DFT results

awaruite (FeNi3), uniaxially strained by +1% along [001] / optB88-vdW / volume 11.1 Å^3/atom [measured: unstrained FeNi3 (Pm-3m): volume = 11.14 Å³/atom (diffraction)]
Ru2GeSi [P2_1] / PBEsol / minimum distance from Si to its nearest neighbors 2.395 Å / maximum first-shell Si–neighbour separation r_max 2.995 Å
Mo2CoNiP2 [P-62m], at 1.5 gigapascals / PBE / D(E) averaged from about 0.4 eV below to about 0.4 eV above E_F 0.631 states/eV per atom
B2 nickel monoaluminide [Pm-3m] / LDA (remark: without LO-TO splitting) / highest Γ-point phonon frequency 308 cm-1
In4Te2SeS [P3m1], P3m1 order with 12% unlike pairs / PET-OMAD-S+D3(BJ) (machine-learned potential) / VRH shear modulus G 14.05 GPa / Young's modulus E in the Hill approximation 36.93 GPa / single-crystal elastic constant C11 58.62 GPa / single-crystal elastic constant C12 24.23 GPa / single-crystal elastic constant C13 20.62 GPa / single-crystal elastic constant C33 51.25 GPa
FeMg3S8 [R-3] / PBEsol (remark: doubtful: the gap is so narrow that the bands may be inverted) / conduction-band effective mass 1.40 m0
HgZn3S2Se2 [P3m1] / PBEsol / K_0 66 GPa
SiGe [Cm], uniaxially strained by +3% along [100] / GLLB-SC / calculated bandgap 0.50 eV [measured: Si0.5Ge0.5 (alloy, amorphous): optical gap = 1.43 eV (film, hydrogenated a-Si,Ge:H, about 50 at.% Ge, magnetron sputtered, Tauc plot)]
Ba2TiSnO6 [P4/mmm], uniaxially strained by -0.75% along [100] / SevenNet-0 (machine-learned potential) / strain energy 0.525 meV atom⁻¹ / uniaxial stress (tension positive) -1.638 GPa
Ge2SSe3 [C2] / SevenNet-0 (machine-learned potential) / VRH shear modulus G 8.21 GPa / Young's modulus E in the Hill approximation 20.78 GPa
CdNiO2 [R-3m], (0001) biaxial strain, ε_∥ = +2.4%, ε_⊥ = 0 / LDA (VWN)+U / net magnetic moment μ 0.00 μ_B/atom
L10 FePt [P4/mmm] / EAM (force field) / VRH shear modulus G 58.17 GPa / Young's modulus E in the Hill approximation 160.0 GPa / single-crystal elastic constant C11 318.3 GPa / single-crystal elastic constant C12 141.0 GPa / single-crystal elastic constant C13 193.9 GPa / single-crystal elastic constant C33 236.2 GPa
Cd2SSe [P-4m2], (001) in-plane biaxial strain of -1.5% / vdW-DF-cx / volume 27.0 Å^3/atom
W3Mo3B2P2 [Amm2] / PET-MAD-S 1.6 (machine-learned potential) / VRH shear modulus G 87.24 GPa / Young's modulus E in the Hill approximation 236.6 GPa
KZnLaH6 [P3m1] / PBEsol / static k value 25.1
cubic perovskite CsCdF3 [Pm-3m] / PBE / volume 19.0 Å^3/atom